## AuCu3Sn4 intermetallic [P2/m]
SevenNet-l3i5 (machine-learned potential) results
bulk modulus B: 74 GPa

## C1 Si2 [Imm2]
GGA-PBE results
E_f: 0.09 eV/atom

## ThCr2Si2-type LaCo2P2, ISPIN = 1
WC results
theoretical band gap E_g: 0.00 eV
experiment: LaCo2P2 (I4/mmm): band gap 0 eV (a metal, no gap)

## Hf1 Nb1 O8 Si2 [I-4m2]
GGA-PBE results
theoretical density: 5.781 g/cc
mean distance to the closest neighbouring atom: 1.721 angstrom
a: 6.626 angstrom
length of lattice vector c: 5.960 angstrom
mean Nb-site bond distance (CN = 8): 2.180 angstrom

## silver aluminum chloride (AgAlCl4) [P-42c]
GGA-PBEsol results
remark: doubtful
lowest zone-center optical phonon frequency (negative if imaginary): 23.06 cm-1

## Al1 La1 O6 Sr1 Ti1 [F-43m]
SevenNet-0 (machine-learned potential) results
bulk modulus B: 178 GPa

## gallium scandium aluminum nitride (Ga3ScAl2N6) [P31m], (0001) in-plane biaxial strain of -0.5%
GGA-PBEsol results
CBM effective mass: 0.24 m0

## thorium bismuth selenide (ThBiSe) [P4/nmm]
r²SCAN results
average volume per atom: 28.4 Å^3/atom

## TaFe3 intermetallic [Fm-3m]
MACE-MPA-0 (machine-learned potential) results
remark: without LO-TO splitting
highest phonon wavenumber at q = 0 (without LO–TO splitting): 228 cm-1

## ordered Hf0.5Ti0.5C [P4/mmm]
PW91 results
electronic DOS in a window of about ±0.2 eV centered on the Fermi energy: 0.146 states/eV per atom

## F2 Nb1 Te1 [P4/mmm]
MACE-MPA-0 (machine-learned potential) results
lowest zone-center optical phonon frequency (negative if imaginary): -160.2 cm-1

## barium titanium oxide (BaTiO3) [Pm], (001) in-plane biaxial strain of +0.5%
CHGNet 0.3.0 (machine-learned potential) results
strain energy: 1.826 meV per atom
average in-plane stress (tensile positive): -0.020 GPa

## ordered Sn0.75Ge0.25O2 [C2/m]
PBE+rVV10L results
harmonic average of the effective mass of holes over crystal directions: 1.492 m0

## ordered Cs0.5Rb0.5Ga3 [Cm]
GGA-PBEsol results
remark: doubtful: the k-points may have missed a band edge, or a crossing of bands
theoretical band gap E_g: 0.23 eV

## CuAlO2 [R-3m]
SevenNet-l3i5 (machine-learned potential) results
E_f: -1.80 eV/atom

## ordered Ge0.25Si0.75O2 [C2]
B3LYP results
theoretical band gap E_g: 6.94 eV

## fcc Cu
EAM (force field) results
VRH shear modulus G: 47.95 GPa
Hill-averaged Young's modulus: 128.9 GPa
single-crystal elastic constant C11: 170.0 GPa
single-crystal elastic constant C12: 121.8 GPa
single-crystal elastic constant C44: 75.80 GPa
experiment: shear modulus 46.4 GPa (annealed), Young's modulus 120 GPa (fcc), C11 170.2 GPa (single crystal), C12 123 GPa (fcc, single crystal, 298 K), C44 75.4 GPa (at room temperature, by averaging published measurements, on single crystals)

## tantalum tungsten sulfide (TaW3S8) [Pmm2], (010) in-plane biaxial strain of -1%
r²SCAN+D3(BJ) results
a: 3.178 angstrom
length of lattice vector b: 12.30 angstrom
length of lattice vector c: 5.510 angstrom
theoretical density: 7.623 g/cc
mean distance to the closest neighbouring atom: 2.407 angstrom
d_min(S–first shell): 2.402 angstrom

## IrCuAl2 [P4/mmm]
GGA-PBEsol results
electronic DOS in a window of about ±0.2 eV centered on the Fermi energy: 0.266 states/eV per atom
mean magnitude of the group velocity on the Fermi surface: 7.158 10⁵ m/s
VRH shear modulus G: 82.59 GPa
Hill-averaged Young's modulus: 215.0 GPa
single-crystal elastic constant C11: 266.7 GPa
single-crystal elastic constant C12: 134.5 GPa

## NiFe [P-6m2], -1.6% uniaxial strain along [1-100]
GGA-PBEsol results
average lateral strain: 0.529 %

## Ga6Al2P7As [P3m1], +2.25% biaxial strain in the (0001) plane, other dimensions held
WC results
harmonic average of the effective mass of holes over crystal directions: 0.279 m0

## neodymium platinum oxide (Nd2PtO4) [Cmmm], cell parameters taken from Nd2NiO4
HSE results
theoretical band gap E_g: 0.00 eV

## cobalt zinc germanide (Co7Zn6Ge2) [Fd-3m]
GGA-PBE results
average volume per atom: 12.5 Å^3/atom

## cobalt chromium oxide (CoCr3O7) [R-3]
PBE+U results
max. atomic spin moment m_s: 2.750 Bohr magnetons